DFT results

| Compound | Space group | System | Method | Result | observed |
|---|---|---|---|---|---|
| HfSe | P63/mmc | - | PET-OMat-S (machine-learned potential) | bulk modulus 132 GPa | - |
| vanadium metal | Im-3m | -1% (111) biaxial strain | r2SCAN meta-GGA | lattice constant a 2.980 Å; density 6.398 g/cm³; mean distance to the nearest neighbour 2.565 Å; shortest distance from V to its first shell of neighbours 2.565 Å; longest distance from V to its first shell of neighbours 2.625 Å; strain normal to the (111) plane 1.606 % | unstrained V (Im-3m): a = 3.024 Å (298 K, X-ray diffraction), density = 6.1 g/cm³ (293 K) |
| ScMnPd$_6$ | P4/mmm | - | HSE06 hybrid DFT | density of states within about 0.2 eV of the Fermi level 0.500 states/eV per atom; spin polarisation near the Fermi level -29.82 %; largest spin moment on one atom 4.420 μB | - |
| LaGa$_2$ | P6/mmm | ε_[1-100] = -2%, uniaxial | DFT (PBEsol) | volume 22.8 Å³ per atom | unstrained LaGa2 (P6/mmm): volume = 23.79 Å³/atom (diffraction) |
| PbSrSTe | R3m | - | HSE06 hybrid DFT | elastic constant C13 30.86 GPa; elastic constant C33 65.70 GPa; elastic constant C44 32.93 GPa; Poisson's ratio (Hill average) 0.263; longitudinal speed of sound in a polycrystal 3.542 km/s; transverse speed of sound in a polycrystal 2.010 km/s | - |
| C8H18N2Se4 | C2/m | on the lattice of C8H18N2S4 | optB88-vdW | hole mass (harmonic mean over directions) 3.275 m_e | - |
| BaSrAgP | F-43m | - | HLE17 | hole mass (harmonic mean over directions) 0.331 m_e; median energy of the optical transitions 1.552 eV | - |
| Lu3Al7 | Cmmm | - | HSE06 hybrid DFT | volume 19.8 Å³ per atom | - |
| Fe$_2$PdPt$_6$ | C2/m | - | SevenNet-0 (machine-learned potential) | lowest optical phonon at the zone centre (negative if imaginary) 48.16 cm⁻¹ | - |
| Ag$_2$CdSnSe$_3$Te | Cm | - | r2SCAN meta-GGA | volume 29.4 Å³ per atom | - |
| TiAg$_2$Al | P4/mmm | - | r2SCAN meta-GGA | bulk modulus 115 GPa | - |
| Hg$_2$Be$_2$SeTe$_3$ | P3m1 | - | r2SCAN meta-GGA | energy of formation -0.26 eV per atom | - |